Computed values

MnFe₃Al₄ (P4/mmm, No. 123) / PBEsol+DMFT at 600 K with a fixed double counting / magnetic ions' share of the states at the poorer edge of the gap by DMFT, taken as 0 if there is no gap or a wide band sets it 0.00 %
MnGa2F6 (C2/c) / the RPA on the spins' coupling (on r²SCAN+U's orbitals) (remark: too small to rank the orders) / lead of parallel spins by the RPA 0.0 meV per magnetic atom
Al₂AsP (P-4m2, No. 115) / DFT-HSE06 / theoretical band gap 1.91 eV
Nd₂Co₃Al₉ (Cmcm, No. 63) / DFT-r2SCAN / formation energy -0.49 eV/atom
ScHf4NbSi4 (Pm) / DFT-r2SCAN / volume 17.8 Å³/atom
Ta₄NiGa (P4/mcc, No. 124), (2 1 1) facet, nonmagnetic calculation / DFT-r2SCAN / surface energy 2.70 J/m2
Nb5Pd4P4 (I4/m) / DFT-r2SCAN / volume 15.0 Å³/atom; vs measured: volume 14.86 Å³/atom (295 K, diffraction)
MgMnTi₂O₆ (R3, No. 146), (10-14) facet / DFT-r2SCAN / surface energy 1.07 J/m2
BiSc4Te3 (I4/mmm) / r²SCAN+rVV10 / net magnetic moment 0.00 μB/atom
Be2Ge2As3P (C2) / DFT-r2SCAN / theoretical band gap 0.93 eV
NiMnF6 (R-3) / DFT-HSE06 / theoretical band gap 3.76 eV
Mg₃Se₂S (P-3m1, No. 164) / diffusion Monte Carlo on cohesion (with LDA's fixed nodes, against r²SCAN+rVV10) / correction by diffusion Monte Carlo to the cohesive energy -0.15 eV per atom